DFT results

DFT-PBE gives In8N7As (Cm, no. 8) (+2% biaxial strain in the (100) plane) a volume of 18 Å3/atom. PET-MAD-S 1.6 (machine-learned potential) gives Ni2Ge (P6_3/mmc, no. 194) a volume of 11 Å3/atom. PET-OMat-S (machine-learned potential) predicts that AuAg2CuIn12 (Pmm2, no. 25) (-1.6% biaxial strain in the (100) plane) has a volume of 25 Å3/atom. When AlPO4 (P3221) is measured, the volume is 12.88 Å³/atom (298 K, diffraction). DFT-PBE predicts that berlinite AlPO4 (P3221) has a volume of 14 Å3/atom. In the lab, TiO2 (P42/mnm) shows a volume of 10.39 Å³/atom (diffraction). DFT-PBE gives TiO2 (Fd-3m, no. 227) a volume of 25 Å3/atom. DFT-PBEsol predicts that CuGaSTe (R3m) (-2% uniaxial strain along [0001]) has a volume of 22 Å3/atom. Experimentally, NbZn3 (Pm-3m) has a volume of 15.22 Å³/atom (diffraction). DFT-PBE predicts that L12 NbZn3 (Pm-3m) has a volume of 15 Å3/atom. MACE-MPA-0 (machine-learned potential) gives AlInGa4P4As2 (Cm, no. 8) a volume of 23 Å3/atom. SevenNet-0 (machine-learned potential) gives TaNbCN (Pmm2, no. 25) a volume of 11 Å3/atom. DFT-PBE gives Ni2PCl (P3m1, no. 156) a volume of 16 Å3/atom. DFT-r2SCAN predicts that GaScSi2O7 (C2, no. 5) has a volume of 11 Å3/atom. DFT-PBEsol predicts that YCuOS (Pmm2, no. 25) (at 20 GPa) has a volume of 14 Å3/atom. When CaCl2 (Pnnm) is measured, the volume is 28.09 Å³/atom (diffraction). PBE+D3(BJ) predicts that CaCl2 (R-3m, no. 166) has a volume of 27 Å3/atom. DFT-PBEsol predicts that CaCoOSe (Cmcm) has a volume of 15 Å3/atom. DFT-PBE gives Na2H2SbCl (Pm) (at 1 GPa) a volume of 20 Å3/atom. DFT-PBEsol predicts that AgCu6In5 (P3m1, no. 156) (at 4 GPa) has a volume of 16 Å3/atom. DFT-PBE gives TiHfCN (R3m, no. 160) a volume of 11 Å3/atom. DFT (LDA) predicts that RbLiTaNbO6 (R3m, no. 160) has a volume of 12 Å3/atom. PBE+U gives ZnGeCrO4 (Pnma) a volume of 12 Å3/atom. PET-OMAD-S (machine-learned potential) predicts that WS3 (P4/nmm, no. 129) has a volume of 28 Å3/atom. DFT-PBE gives Zr2TiO6 (P-3m1, no. 164) a volume of 11 Å3/atom. DFT-PBEsol gives Nb3CS2 (P-3m1, no. 164) (at 6 GPa) a volume of 14 Å3/atom. In the lab, BN (F-43m) shows a volume of 5.91 Å³/atom (diffraction). DFT (LDA) gives rock-salt BN a volume of 5 Å3/atom. SevenNet-l3i5 (machine-learned potential) gives Pb2HfTiO6 (R3m, no. 160) a volume of 14 Å3/atom. SevenNet-0+D3(BJ) (machine-learned potential) gives Sc2AsPO8 (I-4m2, no. 119) (+2% uniaxial strain along [100]) a volume of 11 Å3/atom. Measurements on YAl2Ge2 (P-3m1) find a volume of 20.52 Å³/atom (diffraction). DFT-PBE predicts that YAl2Ge2 (P-3m1) has a volume of 21 Å3/atom. DFT-PBEsol predicts that Sn3C2Ge (P3m1, no. 156) (at 8 GPa) has a volume of 18 Å3/atom. WC gives Sc3InN4 (R-3m, no. 166) (+1.5% uniaxial strain along [1-100]) a volume of 12 Å3/atom. DFT-PBE gives Co2Ni2B3 (C2/c, no. 15) a volume of 8 Å3/atom. As measured, FeB (Pnma) has a volume of 8.23 Å³/atom (300 K, diffraction). DFT-PBE predicts that FeB (I4_1/amd, no. 141) has a volume of 8 Å3/atom. DFT-PBE gives HfPd2 (I4/mmm, no. 139) a volume of 17 Å3/atom. As measured, unstrained NiSi (Pnma) has a volume of 12.10 Å³/atom (diffraction). TPSS predicts that NiSi (Pmmn, no. 59) (-0.75% uniaxial strain along [100]) has a volume of 11 Å3/atom.